According to r²SCAN, Th₃CoNi₂Al₃ [P-62m] has a formation energy of -0.54 eV atom⁻¹. At the PBE level, Heusler ScNi2Sn [Fm-3m] shows a formation energy of -0.55 eV atom⁻¹. Experiment gives MnSO4 (Cmcm) a formation enthalpy of -254.6 kcal/mol, or -1.8401 eV/atom (298 K, evaluated from literature data). According to PBE, MnSO4 [Cc] has a formation energy of -1.39 eV atom⁻¹. According to r2SCAN+rVV10, TlVF₃ [P6₃/mmc] has a formation energy of -2.56 eV atom⁻¹. In experiments on NaAlH4 (I41/a), the formation enthalpy is -115.5 kJ/mol (298 K). At the PBE level, NaAlH4 [P-1] shows a formation energy of -0.12 eV atom⁻¹. At the r²SCAN level, KLaHf₂O₆ [R32] shows a formation energy of -3.52 eV atom⁻¹. According to r2SCAN+rVV10, Na₂TlTaTe₄ [I-42m] has a formation energy of -0.61 eV atom⁻¹. At the PBE level, YUO₄ [Fddd] shows a formation energy of -3.44 eV atom⁻¹. According to r²SCAN, ScIO₅ [P-1] has a formation energy of -1.48 eV atom⁻¹. At the r2SCAN+rVV10 level, K3Rh8Sb8 [I4/mmm] shows a formation energy of -0.47 eV atom⁻¹. According to r2SCAN+D4, C2H2NI [C2/m] has a formation energy of 0.04 eV atom⁻¹. At the r2SCAN+U level, KFe2F6 [P4/nmm] shows a formation energy of -2.73 eV atom⁻¹. At the r²SCAN level, KCuPdSe₅ [P2₁/m] shows a formation energy of -0.50 eV atom⁻¹. At the r²SCAN level, CsCu2H3 [Cmcm] shows a formation energy of -0.10 eV atom⁻¹. According to r²SCAN, YCoGa₄ [Cmcm] has a formation energy of -0.48 eV atom⁻¹. In experiments on Sc2O3 (Ia-3), the formation enthalpy is -1908 kJ/mol, or -3.956 eV/atom (298 K, Kubaschewski thermochemical tables). At the HSE06 level, scandium(III) oxide (Sc₂O₃) [R-3c] shows a formation energy of -3.70 eV atom⁻¹. In the lab, LiNbO3 (R3c) shows a formation enthalpy of -2.782 eV/atom (rhombohedral, powder, 298 K, oxide melt solution calorimetry with thermochemical cycle). According to r2SCANh, ferroelectric LN has a formation energy of -2.81 eV atom⁻¹. At the PBE level, LaIr₃ [R-3m] (spin-restricted) shows a formation energy of -0.52 eV atom⁻¹. At the r2SCAN+rVV10 level, Tl₂AgAuCl₄ [P4₂/mcm] shows a formation energy of -0.85 eV atom⁻¹. Measurements on Ta2O5 (phase not stated) find a formation enthalpy of -2089.2 kJ/mol. According to r²SCAN, Ta2O5 [I-4m2] has a formation energy of -3.03 eV atom⁻¹. According to r2SCAN+D4, Lu(OH)₂Cl [P2₁/m] has a formation energy of -2.30 eV atom⁻¹. According to PBE, PtRuP₂S₂ [P2₁] has a formation energy of -0.64 eV atom⁻¹. According to HSE06, K₆AgO₂Cl [P4/mmm] has a formation energy of -0.97 eV atom⁻¹. According to r2SCAN+rVV10, MgNi(OH)₆ [P1] has a formation energy of -1.33 eV atom⁻¹. As measured, VPt3 (I4/mmm) has a formation enthalpy of -110 kJ/mol (direct synthesis calorimetry at 1473 K). At the r²SCAN level, D022 VPt3 [I4/mmm] shows a formation energy of -0.52 eV atom⁻¹. According to r²SCAN, Li₂NiGe [P6₃/mmc] has a formation energy of -0.26 eV atom⁻¹. According to r²SCAN, Rb₂C₂O₄(CO₃) [P2₁] has a formation energy of -1.57 eV atom⁻¹. At the r2SCAN+U+rVV10 level, CoMoI6 [P1] shows a formation energy of -0.28 eV atom⁻¹. According to r²SCAN, Li₅GeN₃ [Imm2] has a formation energy of -0.61 eV atom⁻¹. According to PBEsol, ordered NiAs₀.₇₅P₁.₂₅ [R3] has a formation energy of -0.40 eV atom⁻¹. According to r2SCAN+rVV10, MnCu [P4/nmm] has a formation energy of -0.06 eV atom⁻¹. At the PBE level, TiTa₂V₆ [I4₁/amd] shows a formation energy of -0.04 eV atom⁻¹.